DFT results

At the LDA level, Fe substituting for Si in sillimanite (Al2SiO5) (Pnma) (1 in 4) shows a total magnetic moment per cell of 4 μB and a largest on-site spin moment of 2.931 μB.

According to LDA, a (100)-oriented CaPtGeSi2 surface (I4mm, no. 107) (6.4 Å film) has a WF of 4.36 eV.

At the LDA level, indium substituting for vanadium (In_V) in L12 VRh3 (1 in 8) shows an electronic density of states near the Fermi level (within about 0.4 eV) of 0.795 states/eV per atom.

At the BEEF-vdW level, arsenic substituting for sulfur (As_S) (site 1 of 7) in ordered NbMoS3.5Se0.5 (P3m1, no. 156) (1 in 21) (remark: doubtful: it includes the strain energy of another functional's geometry) shows an energy of substitution of 2.16 eV.

According to HSE06+D3(BJ), a sheet of UNI (P4/nmm) (1 layer) has a largest on-site spin moment of 1.620 μB.

According to OFR2, AuAl (Pnma, no. 62) has an electronic density of states near the Fermi level (within about 0.2 eV) of 0.236 states/eV per atom.

At the r2SCAN level, CsGdS2 (R-3m, no. 166) shows a largest on-site spin moment of 7.004 μB.

According to PBEsol, Ca2Sn2TeSeO12 (C2, no. 5) has a computed band-gap energy of 2.35 eV.

According to SevenNet-0 (machine-learned potential), Sc3MnAl3Si2 (P-62m, no. 189) (remark: not the ground state) has a cell volume per atom of 16.8 A^3/atom.

At the HSE06 level, a (10-10)-oriented MgSc3In2 surface (P-3m1, no. 164) (4.3 Å film) shows an electronic density of states near the Fermi level (within about 0.2 eV) of 0.737 states/eV per atom.

At the HISS level, a (10-10)-oriented Mg2Ir3Sb surface (P-3m1, no. 164) (7.7 Å film) (remark: doubtful: it includes the strain energy of another functional's geometry) shows a surface energy of 1.90 J/m^2.

According to HISS, the (010) surface of Pd5Au2Zn2 (C2/m) (7.9 Å film) has a WF of 4.94 eV.

According to r2SCAN+D3(BJ)-ATM, Al substituting for Ga in Mo2Ga2C (P63/mmc) (1 in 16) has an energy of substitution of 0.03 eV.

According to PBEsol, a (100) film of CaAl2Te4 (about 12 Å thick (on the ordered crystal's own axes), with Se for the outermost Te) has a mean NN distance of 2.637 Å, a thickness d from the bottommost to the topmost atom of 10.53 Å and a first-neighbor distance from a substitutional site to the film's host atoms of 2.397 Å.

According to LDA, a (110)-oriented Ti13Ni2 surface (P-1, no. 2) (8.3 Å film) has an electronic density of states near the Fermi level (within about 0.2 eV) of 1.418 states/eV per atom.

At the PBEsol level, a neutral tin-on-calcium antisite (Sn_Ca) (site 1 of 4) in Ca7Sn2GeN2 (Cmmm, no. 65) (24-atom cell, from the pure elements) shows a ΔEf of 1.45 eV.

At the PBEsol level, the (100) surface of KCdAs (P4/nmm) (4.5 Å film) shows an ionization potential of 2.61 eV.

At the vdW-DF-cx level, Y2Pd5Ag (I4/mmm, no. 139) shows an electronic density of states near the Fermi level (within about 0.4 eV) of 0.174 states/eV per atom.

At the r2SCAN+rVV10 level, Rh5AgIn4 (P4/mmm) shows a formation energy per atom of -0.38 eV per atom.

According to HSE03, LaYAgAl (P4mm, no. 99) has an electronic density of states near the Fermi level (within about 0.4 eV) of 0.601 states/eV per atom.

According to HSE06, CoRh2Pd12 (C2/m, no. 12) (remark: doubtful: the cells may be in different spin or electronic states, so their differences needn't come from the stated change) has an electronic density of states near the Fermi level (within about 0.4 eV) of 0.570 states/eV per atom.

At the OFR2 level, Au substituting for Mg in MgSeO4 (Pnma) (1 in 8) shows a total magnetic moment per cell of 1 μB and a largest on-site spin moment of 0.532 μB.

At the PBEsol level, tetragonal YNbO4 shows a formation energy per atom of -3.30 eV per atom.

According to r2SCAN, a (11-20)-oriented Rh2Co3Ni surface (P3m1, no. 156) (7.7 Å film) has an electronic density of states near the Fermi level (within about 0.2 eV) of 1.002 states/eV per atom, a spin polarization P close to the Fermi level of -37.52 % and a largest on-site spin moment of 2.167 μB.

According to r2SCAN, the (11-20) surface of CoPd4Ni3 (P3m1) (3.9 Å film) has a surface energy of 1.86 J/m^2.

According to PBEsol, gallium substituting for gold (Ga_Au) in AuAg3 (Pnma, no. 62) (1 in 8) has an electronic density of states near the Fermi level (within about 0.4 eV) of 0.268 states/eV per atom.

At the r2SCAN+rVV10 level, chlorine substituting for sulfur (Cl_S) (site 1 of 3) in K2Sn2S5 (C2/c, no. 15) (1 in 20) shows a total magnetic moment per cell of 1 μB and a largest on-site spin moment of 0.108 μB.

At the MACE-MPA-0 (machine-learned potential) level, antiperovskite Mn4N (Pm-3m) shows a cell volume per atom of 10.4 A^3/atom. In the lab, it shows a volume of 11.57 Å³/atom (diffraction).

At the HSE06 level, ZrTeSe (Cm, no. 8) shows a cell volume per atom of 24.3 A^3/atom.

According to HSE06, RaPtCl6 (R-3m, no. 166) has a formation energy per atom of -1.34 eV per atom.

At the r2SCAN level, a (10-10)-oriented Ru3CuAl2 surface (P-3m1, no. 164) (7.3 Å film) shows a WF of 4.75 eV.

According to r2SCAN, a neutral scandium-on-magnesium antisite (Sc_Mg) in Mg2Y3Sc (P4/mmm, no. 123) (54-atom cell) has an electronic density of states near the Fermi level (within about 0.4 eV) of 1.257 states/eV per atom.